At the PBEsol level, cubic InP (space group F-43m) shows a volume of 25.4 Å^3/atom. In the lab, it shows a volume of 25.41 Å³/atom (diffraction).